InGaN$_2$ (R3m, No. 160) by DFT-PBE => atomic volume 13.9 Å³ per atom
Co$_6$HfZr$_2$Si$_6$ (C2/m, No. 12), +0.8% (001) biaxial strain by DFT-r2SCAN => atomic volume 13.3 Å³ per atom
Cd$_2$HgZn$_2$S$_5$ (Cm, No. 8) by Stillinger-Weber (force field) => min. optical phonon freq. at Γ (imag. as negative) 70.62 1/cm
LiMnF$_4$ (I4$_1$/amd, No. 141) by PBE+U (remark: not the ground state) => maximum local spin moment 3.832 μ_B
AgCuCr2Se4 (Cm), +2% biaxial strain in the (001) plane by DFT-PBE => maximum local spin moment 2.742 μ_B
RuVSi$_4$ (P4/mmm, No. 123) by DFT-r2SCAN => density of electronic states g(E) within roughly 0.2 eV on either side of the Fermi level 0.455 states/eV per atom
RuIr (P4/mmm, No. 123) by SevenNet-l3i5 (machine-learned potential) => atomic volume 14.3 Å³ per atom
rutile HfO2 (P42/mnm) by r2SCAN+D3(BJ)-ATM => bulk modulus 230 GPa; vs experiment: HfO2 (PbCl2 type, Pnma): bulk modulus = 340 GPa
Rb2FBr (P4/mbm), -1% uniaxial strain along [100] by WC => strain energy 0.274 meV atom⁻¹, axial stress under uniaxial loading (tensile positive) -0.304 GPa
wurtzite ZnTe (P63mc) by DFT-PBE => atomic volume 29.5 Å³ per atom; vs experiment: volume = 27.59 Å³/atom (diffraction)
SnSiS$_2$Se$_2$ (C2, No. 5), +4.5% (001) biaxial strain by DFT-PBE => calculated direct band gap 1.712 eV
WReSTe3 (P3m1) by DFT (LDA) => calculated E$_{gap}$ 0.00 eV
TlGaPAs (Pmm2, No. 25), +1.5% (001) biaxial strain by DFT-PBEsol (remark: without LO-TO splitting) => highest phonon wavenumber at q = 0 (without LO–TO splitting) 301 1/cm
Zr$_3$TiO$_6$Se$_2$ (Pm, No. 6) by DFT-r2SCAN (remark: doubtful) => effective mass of electrons 2.90 m₀
NbOTe (Cmmm) by PET-OMat-S (machine-learned potential) => atomic volume 19.2 Å³ per atom
Ta$_2$Nb$_3$C$_5$ (Immm, No. 71), uniaxial [100] strain of -0.75% by DFT-r2SCAN => cell length a 3.138 angstrom, b 4.484 angstrom, cell parameter along the c axis 15.86 angstrom, crystal density 10.42 g/cm^3, average nearest-neighbor distance 2.227 angstrom, min. Ta–1NN distance 2.216 angstrom
Sn$_5$SbAs$_6$ (Cm, No. 8), -0.5% (100) biaxial strain by PBE+D3(BJ) => density of electronic states g(E) within roughly 0.4 eV on either side of the Fermi level 0.390 states/eV per atom
In2GaSb3 (P3m1) by optB88-vdW => calculated E$_{gap}$ 0.00 eV
MoWTe$_4$ (C2/m, No. 12), uniaxial [010] strain of +1.2% by DFT (LDA) (remark: doubtful) => effective mass of electrons 0.50 m₀
BaCaF4 (R-3m) by DFT-PBEsol => atomic volume 16.4 Å³ per atom
Ga$_2$Se$_2$Te, free-standing 2D crystal, cell parameters taken from Sb$_2$Se$_2$Te by DFT-PBEsol => calculated E$_{gap}$ 0.00 eV
TaNbC$_2$ (P-6m2, No. 187), -1.5% (0001) biaxial strain by DFT-PBE => density of electronic states g(E) within roughly 0.2 eV on either side of the Fermi level 0.825 states/eV per atom, strain energy 10.46 meV atom⁻¹, mean in-plane normal stress in the tension-positive convention -9.741 GPa
wurtzite InAs by DFT-HSE06 => calculated direct band gap 0.191 eV; vs experiment: InAs (wurtzite, P63mc): band gap = 0.48 eV (nanostructure, 10 K, polarized photocurrent spectroscopy)
In$_3$GaTeSe$_3$ (P3m1, No. 156), uniaxially strained by +2% along [0001], zero transverse strain by PET-MAD-S 1.6+D3(BJ) (machine-learned potential) => strain energy 1.294 meV atom⁻¹, axial stress under uniaxial loading (tensile positive) 0.664 GPa